Simulation summary

Task: estimate the DFT-PBE result for OsNi2Ta2 (#123).
Answer: enthalpy of formation -0.31 eV/atom

Task: estimate the DFT-PBE result for AgPO3 (P4122).
Answer: density ρ 2.41 g/cm3 and cohesive energy (E_coh) 4.59 eV/atom

In experiments on FePO4 (P3121), the volume is 13.62 Å³/atom (173 K, diffraction).
Task: estimate the r²SCAN+U result for FePO4 (C2).
Answer: V/N 19.3 Å³ per atom

Q: What does DFT (r2SCAN) give for Ti4MnN2 (I4/mmm)?
A: The magnetization M is 0.00 μB/atom.

Q: What does DFT (r2SCAN) give for Li3CuS2 (Ibam)?
A: The magnetization M is 0.00 μB/atom.

Q: What does DFT (r2SCAN) give for CaSrF4 (#62)?
A: The V/N is 13.3 Å³ per atom.

Task: estimate the AFQMC on cohesion (against r²SCAN) result for Zn2Rb2O3 (#12).
Answer: AFQMC correction to the cohesive energy -0.01 eV/atom

Task: estimate the r²SCAN+rVV10 result for PtTe (R-3m).
Answer: magnetization M 0.00 μB/atom

Task: estimate the r²SCAN+U result for CrClF2 (I41/amd).
Answer: V/N 18.9 Å³ per atom

Task: estimate the DFT (r2SCAN) result for rubidium germanium triiodide (RbGeI3) (#221).
Answer: magnetization M 0.00 μB/atom

As measured, Cu2BaO2 (I41/amd) has a volume of 16.48 Å³/atom (diffraction).
Q: What does DFT (r2SCAN) give for Cu2BaO2 (#122)?
A: The V/N is 19.7 Å³ per atom.

Q: What does DFT (r2SCAN) give for CrMn2O6 (#12)?
A: The max. atomic moment is 2.48 Bohr magnetons, the magnetization is 0.00 T and the ferromagnetic stabilization energy relative to the lowest competing magnetic order is -19 meV per magnetic atom.

Experiment gives PbSO4 (Pnma) a density of 6.2 g/cm³ (298 K) and a cohesive energy of 2390.4 kJ/mol, or 4.1291 eV per atom (standard enthalpy of atomisation at 298 K).
Task: estimate the DFT-PBE result for plumbous sulfate (PbSO4) (#88).
Answer: density ρ 6.05 g/cm3, energy above the convex hull of competing phases 49 meV/atom and cohesive energy (E_coh) 4.48 eV/atom

Experiment gives YAlO3 (Pnma) a density of 5.35 g/cm³ (perovskite, from unit-cell volume).
Q: What does DFT (r2SCAN) give for YAP (yttrium monoaluminate)?
A: The density ρ is 5.35 g/cm3 and the cohesive energy (E_coh) is 6.89 eV/atom.

Task: estimate the DFT (r2SCAN) result for Nb4Ba5LiO15 (#166) (remark: the magnetic order is undecided).
Answer: magnetization M 0.04 μB/atom

Task: estimate the PBE with spin-orbit coupling, by independent particles and with the shift to HSE06's gap result for Be2Mg3Te5 (#36) (gap: HSE06, wavelength: 589, thickness: 500).
Answer: ε_∞ (IPA+SOC) 6.14